crystal, symmetry, case, method, remark, result, experimental value
monoclinic Ge₃Si₅, "Cm, #8", +1.5% axial strain along [100] at fixed cross-section, PBE0@PBE, -, computed band gap 1.5 eV, -
wurtzite zinc sulfide, -, wurtzite-type initial configuration, MACE-MPA-0 (machine-learned potential), -, formation energy -0.8 eV/atom, ZnS (phase not stated): formation enthalpy -48.5 kcal/mol (298 K)
hexagonal PbHgMn₄, "P6̄m2, #187", -, MACE-MPA-0 (machine-learned potential), not the ground state; without LO-TO splitting, highest zone-center phonon 186 cm-1, -
HfSi3C2Ge2, P3m1, -, r2SCAN+rVV10, -, density of states within about 0.2 eV of the Fermi level 0.256 states/eV per atom, -
rhombohedral MgGeSi, "R3m, #160", -, PBEsol, -, formation energy 0.0 eV/atom, -
NaCl-type cesium iodide, -, (111) plane strained biaxially by +3%, GW (G0W0@PBE), -, computed band gap 5.9 eV, "CsI (B2 (CsCl type), Pm-3m): band gap 6.4 eV (at zero pressure)"
stishovite (silica), "P4₂/mnm, #136", -, LDA, -, bulk modulus 313 GPa, "bulk modulus 306 GPa (stishovite, isothermal)"
orthorhombic TiGeSi, "F222, #22", -, PET-OMat-S (machine-learned potential), -, formation energy -0.5 eV/atom, -
YCoGa5, P4/mmm, -, LDA, -, volume 16 Å³/atom, -
trigonal Pt₂PdCo₃, "P3m1, #156", -, PBEsol, -, volume 13 Å³/atom, -
zinc-blende BP, F-43m, -, HSE06, -, computed band gap 2.0 eV, band gap 2.0 eV (300 K)
monoclinic ZnMgSi₂N₄, "Pc, #7", (001) plane strained biaxially by +2%, PBE, -, "hole mass (harmonic mean over directions) 1.226 m_e; energy relative to the unstrained cell 8.962 meV/atom; mean in-plane stress, positive in tension 6.752 GPa", -
trigonal NbTa₃N₄, "P3m1, #156", -, MACE-MPA-0 (machine-learned potential), -, shear modulus (Hill average) 35.90 GPa; Young's modulus (Hill average) 102.3 GPa; elastic constant C11 264.9 GPa; elastic constant C12 194.1 GPa; elastic constant C13 211.8 GPa; elastic constant C33 283.4 GPa, -
monoclinic AlGa₃In₂P₆, "Cm, #8", -, PBE, -, hole mass (harmonic mean over directions) 0.249 m_e, -
rhombohedral Nb₂Ag₂O₃Se₃, "R3, #146", -, PBE, -, volume 18 Å³/atom, -
orthorhombic AgMo, "Cmmm, #65", under uniaxial strain of -2% in the [001] direction, PBEsol, -, lattice constant a 3.753 Å; lattice constant b 3.752 Å; lattice constant c 4.413 Å; density 10.89 g/cm³; mean distance to the nearest neighbour 2.654 Å; shortest distance from Ag to its first shell of neighbours 2.654 Å, -